Computed values

Mg2LaHgP3 (space group P63/mmc, hexagonal) was studied in HSE06, where its cell volume per atom equals 24 Å³ per atom.

Within HISS, CsBaBr3 (space group Pnma, orthorhombic) is found to have an electron effective mass m* of 0.36 m0.

Within rVV10, Zr3Te2 (space group I4/mmm, tetragonal) is found to have a heat of formation of -0.7 eV atom⁻¹.

Within PBEsol, Ca3SnSe4 (space group Cmmm, orthorhombic) is found to have a calculated E_g (direct) of 1.757 eV.

Within r2SCAN, In4NAs3 (space group Amm2, orthorhombic) (biaxially strained by -1.5% in the (001) plane) is found to have a longest As bond length in the first coordination shell of 2.687 Å and a strain along the (001) plane normal of 1.815 %.

Sr2ScNbO6 (space group R-3) was studied in LDA, where its calculated E_g (direct) equals 3.148 eV.

MgCd2P2 (space group P-3m1, trigonal) was studied in HSE06, where its calculated band gap equals 0.9 eV.

YInI4 (space group C2/m, monoclinic) was studied in LDA, where its calculated band gap equals 1.0 eV.

Experimentally, unstrained ZrS3 (ZrSe3 type, P21/m) has a smallest direct gap of 2.57 eV (single crystal, E perpendicular to b, optical absorption). ZrS3 (zirconium trisulfide) (space group P21/m, monoclinic) (+1.5% uniaxial strain parallel to [010]) was studied in GLLB-SC, where its calculated E_g (direct) equals 2.396 eV.

Experiment gives CuInS2 (tetragonal, I-42d) a band gap of 1.5 eV (direct). CuInS2 (space group Pmn21) was studied in HSE06, where its calculated E_g (direct) equals 0.222 eV.

InAl4Sb4P (space group Cm, monoclinic) was studied in HSE06, where its lattice parameter a equals 14.26 Å, its b equals 4.310 Å, its unit cell dimension c equals 10.57 Å, its volumetric mass density equals 4.354 g/cc, its ⟨d_NN⟩ equals 2.574 Å and its ∠(a, c) of the conventional cell equals 119.5 °.

YAg2Zn2 (space group I4/mmm, tetragonal) was studied in LDA, where its cell volume per atom equals 18 Å³ per atom.

Within HSE06, VPd2Cu (space group P4/mmm, tetragonal) (remark: without LO-TO splitting) is found to have a highest phonon wavenumber at q = 0 (without LO–TO splitting) of 264 1/cm.

Within PBEsol, MgZn4S2Se3 (space group R3m, rhombohedral) is found to have an electron effective mass m* of 0.13 m0.

Within LDA, NbW2Mo9 (space group Immm, orthorhombic) (remark: doubtful: it includes the strain energy of another functional's geometry) is found to have a ΔH_mix relative to NbMo3 (Immm) and WMo3 (Immm) of -4.741 meV/atom.

Within r2SCAN, ScGa2AlO6 (space group R-3, rhombohedral) is found to have a cell volume per atom of 10 Å³ per atom.

Within PBEsol, Sc2CuAl (space group P4/mmm, tetragonal) is found to have a bulk modulus B_0 of 89 GPa.

Cd2SSe (space group I-42d, tetragonal) was studied in r2SCAN, where its heat of formation equals -0.8 eV atom⁻¹.

CuBiTiS4 (space group Imma, orthorhombic) was studied in r2SCAN, where its wavenumber of the lowest-lying optical phonon at the Brillouin zone centre (negative if imaginary) equals 41.47 1/cm.

La3ScS (space group Pm-3m, cubic) was studied in PET-OMat-S (machine-learned potential), where its heat of formation equals -0.6 eV atom⁻¹.

Ag2Cu3 (space group C2/m, monoclinic) was studied in PET-OMat-S (machine-learned potential), where its cell volume per atom equals 14 Å³ per atom.

Within PBEsol, HfZrZnAg (space group P4mm) (remark: without LO-TO splitting) is found to have a highest phonon wavenumber at q = 0 (without LO–TO splitting) of 193 1/cm.

Within PET-OMat-S (machine-learned potential), TiCu2Al (space group Fm-3m, cubic) (remark: without LO-TO splitting) is found to have a highest phonon wavenumber at q = 0 (without LO–TO splitting) of 282 1/cm.

Within r2SCAN, NaLi2AuI4 (space group I-42m) (remark: doubtful: two programs disagree under PBEsol) is found to have a unit cell dimension c of 13.07 Å.

Rh2AgIn3 (space group P4/mmm, tetragonal) was studied in MS2, where its heat of formation equals -0.3 eV atom⁻¹.

Measurements on Cu2ZnI4 (I-42m) find a band gap of 3.1 eV (film, optical absorption). Cu2ZnI4 (space group I-42m) (+1% uniaxial strain along [100]) was studied in DD-RSH-CAM, where its calculated band gap equals 4.2 eV.

Within r2SCAN, CsNaCdS2 (space group P3m1, trigonal) is found to have a volumetric mass density of 3.861 g/cc, a ⟨d_NN⟩ of 2.787 Å, a lattice parameter a of 4.460 Å, a unit cell dimension c of 8.300 Å and an average of the 7 shortest interatomic distances from the Na site of 2.918 Å.

LaLuV2O8 (space group I-4m2, tetragonal) (biaxially strained by +0.5% in the (001) plane) was studied in PET-MAD-S 1.6 (machine-learned potential), where its energy relative to the unstrained structure equals 0.456 meV/atom and its mean biaxial stress (tension positive) equals 1.038 GPa.

Within r2SCAN, InAl4P4Sb (space group R3m, rhombohedral) is found to have a wavenumber of the lowest-lying optical phonon at the Brillouin zone centre (negative if imaginary) of 46.63 1/cm, a mean κ_lat (T = 300 K) of 33.54 W/(m·K), a lattice thermal conductivity perpendicular to the c axis at 300 K of 41.76 W/(m·K) and an average κ_L at 300 K (isotopically pure) of 33.89 W/(m·K).

Within r2SCAN, LaAl2LuO6 (space group P3m1, trigonal) (remark: without LO-TO splitting) is found to have a highest phonon wavenumber at q = 0 (without LO–TO splitting) of 871 1/cm.

Within HSE06, RaCd2Sb2 (space group P-3m1, trigonal) (with the lattice vectors of RaCd2As2) is found to have a calculated band gap of 1.0 eV.

Within PBEsol, Ag2InAlSeS3 (space group P1, triclinic) is found to have an electron effective mass m* of 0.13 m0.